Simulation summary

formula; space group; case; theory; remark; result; measured
Au3Al2; I4/mmm; -; r²SCAN; -; "average DOS within approximately ±0.2 eV of the Fermi level 0.251 states/eV per atom; polarization-averaged intraband plasma energy 6.793 eV; ω_p (basal plane) 7.670 eV; Drude plasma frequency for light polarized along c 4.558 eV; ρ_0λ averaged over transport directions 12.54 10⁻¹⁶ Ω m²; basal-plane ρλ 10.07 10⁻¹⁶ Ω m²"; -
tetragonal intermetallic TaWRu4Pt2; I4/mmm, #139; -; optPBE-vdW; -; bulk modulus B 288 GPa; -
rhombohedral Al2Ga3P4Sb; R3m, #160; -; SevenNet-l3i5 (machine-learned potential); -; E_f -0.41 eV atom⁻¹; -
RuIr; P4/nmm; on the lattice of RuNi; DFT-LDA; -; "average DOS within approximately ±0.2 eV of the Fermi level 0.720 states/eV per atom; mean magnitude of the group velocity on the Fermi surface 7.600 10⁵ m/s"; -
tetragonal titanium niobium silicide Ti2NbSi2; P4/mbm, #127; +3% strain applied along the [110] axis; r²SCAN; -; ⟨ε_⊥⟩ -0.814 %; -
monoclinic intermetallic Ir2CoNi; C2/m, #12; -; LDA (VWN); -; "average DOS within approximately ±0.2 eV of the Fermi level 1.471 states/eV per atom; mean magnitude of the group velocity on the Fermi surface 3.127 10⁵ m/s; spin polarisation near the Fermi level -11.93 %; largest local spin magnetic moment μ_spin 1.496 μ_B"; -
Ag3AsS4; Pmn21; -; r²SCAN; without LO-TO splitting; highest-frequency Γ mode without LO–TO splitting 385 cm⁻¹; -
Sc2CuAg; P4/mmm; -; HSE; doubtful; "average DOS within approximately ±0.2 eV of the Fermi level 0.536 states/eV per atom; mean magnitude of the group velocity on the Fermi surface 5.769 10⁵ m/s"; -
rhombohedral PbHg4SeTe4; R3m, #160; -; PET-OMAD-S (machine-learned potential); -; atomic volume 35.3 Å^3/atom; -
BaIn2P2; R-3m; -; r²SCAN; -; "density 5.059 g/cm³; average nearest-neighbor distance 2.772 Å; unit cell dimension a 4.204 Å; unit-cell parameter c 27.59 Å; average of the 6 shortest interatomic distances from the Ba site 3.221 Å"; -
orthorhombic La2Co2NiPtAs4; C222, #21; -; GGA-PBEsol; -; bulk modulus B 105 GPa; -
tetragonal B2AsSb; P-4m2, #115; -; GGA-PBEsol; -; "elastic modulus C33 230.6 GPa; elastic modulus C44 119.3 GPa; Hill-averaged Poisson ratio 0.170; empirical Vickers hardness estimate 15.35 GPa; longitudinal acoustic velocity (polycrystalline average) 6.660 km/s; transverse elastic wave velocity in the polycrystal 4.199 km/s"; -
tetragonal Rb2Cd2H4ClF; I4/mmm, #139; -; rVV10; -; "elastic modulus C33 61.07 GPa; elastic modulus C44 14.13 GPa; Hill-averaged Poisson ratio 0.286; longitudinal acoustic velocity (polycrystalline average) 3.924 km/s; transverse elastic wave velocity in the polycrystal 2.150 km/s; elastic Debye temperature θ_D 271.5 K"; -
tetragonal vanadium niobium carbide V4NbC4; I4/m, #87; -; r²SCAN; -; E_f -0.64 eV atom⁻¹; -
Ga3Al2P3Sb2; Imm2; -3% biaxial strain in the (001) plane, other dimensions held; r²SCAN+D3(BJ); -; "strain energy 23.90 meV/atom; ⟨σ_∥⟩ (tension positive) -5.891 GPa"; -
trigonal strontium cadmium iodide Sr2CdI6; P-31m, #162; -; r²SCAN+D3(BJ); -; "reciprocal of the direction-averaged inverse hole effective mass 0.802 m_e; largest normal-mode wavenumber at the simulation cell's Brillouin-zone center 140.8 cm⁻¹"; -
tetragonal intermetallic AuAg2Zn; P4/mmm, #123; -; PET-OMat-S (machine-learned potential); -; bulk modulus B 99 GPa; -
hexagonal iron monotelluride; P6_3/mmc, #194; -; r²SCAN; -; "density 7.605 g/cm³; average nearest-neighbor distance 2.659 Å; unit cell dimension a 4.261 Å; unit-cell parameter c 5.095 Å; average of the 8 shortest interatomic distances from the Fe site 2.715 Å"; "a = 3.8, c = 5.651 Å (diffraction); FeTe (P4/nmm): density 6.8 g/cm³"
Hf2SnSe5Te; Cm; -; r²SCAN+rVV10+SOC; -; atomic volume 27.1 Å^3/atom; -
BaLaGa4; P6/mmm; -; PET-OMat-S (machine-learned potential); -; "elastic modulus C44 27.80 GPa; Hill-averaged Poisson ratio 0.207; longitudinal acoustic velocity (polycrystalline average) 3.960 km/s; transverse elastic wave velocity in the polycrystal 2.406 km/s; elastic Debye temperature θ_D 264.4 K"; -
cubic intermetallic RhPdZnGa; F-43m, #216; -; r²SCAN; -; E_f -0.63 eV atom⁻¹; -
rhombohedral intermetallic K4CdBi2; R-3m, #166; -; r²SCAN; -; computed VBM–CBM gap 0.72 eV; -
trigonal Mg3Cd3Se5Te; P3m1, #156; -; vdW-DF2; -; "elastic modulus C44 11.66 GPa; Hill-averaged Poisson ratio 0.336; longitudinal acoustic velocity (polycrystalline average) 3.704 km/s; transverse elastic wave velocity in the polycrystal 1.843 km/s; elastic Debye temperature θ_D 195.8 K"; -
trigonal ordered GaAs0.5Sb0.5; P3m1, #156; -; HSE; -; computed VBM–CBM gap 0.00 eV; GaAs0.5Sb0.5 (alloy, F-43m): band gap 0.81 eV
L10 NiFe; -; biaxial ε_∥ = +1.5%, (110) plane; GGA-PBEsol; -; computed VBM–CBM gap 0.00 eV; -
orthorhombic ordered Hf0.5Zr0.5Pd; Pmmm, #47; -; DFT-LDA; -; "average DOS within approximately ±0.2 eV of the Fermi level 0.880 states/eV per atom; mean magnitude of the group velocity on the Fermi surface 4.234 10⁵ m/s"; -
GaAl5SbAs5; P3m1; -; r²SCAN; -; atomic volume 23.9 Å^3/atom; -
InGaS3; Cmc21; -; rVV10; -; largest normal-mode wavenumber at the simulation cell's Brillouin-zone center 360.3 cm⁻¹; -
trigonal intermetallic Fe2Co; P-3m1, #164; -; HSE; -; "average DOS within approximately ±0.2 eV of the Fermi level 0.277 states/eV per atom; spin polarisation near the Fermi level -29.92 %; largest local spin magnetic moment μ_spin 3.161 μ_B"; -
hexagonal yttrium cobalt boride YCo3B2; P6/mmm, #191; using the ScCo3B2 cell parameters; r²SCAN; -; "average nearest-neighbor distance 2.159 Å; average of the 20 shortest interatomic distances from the Y site 2.842 Å"; -
CoIrGe2; Pmn21; +1% uniaxial strain along [010]; r²SCAN+SOC; -; computed VBM–CBM gap 0.00 eV; -
cubic intermetallic MnPd2Ga; Fm-3m, #225; -; r²SCAN; -; "density 9.589 g/cm³; average nearest-neighbor distance 2.668 Å; unit cell dimension a 6.160 Å; average of the 8 shortest interatomic distances from the Pd site 2.668 Å"; a = 6.164 Å (130 K, powder X-ray diffraction)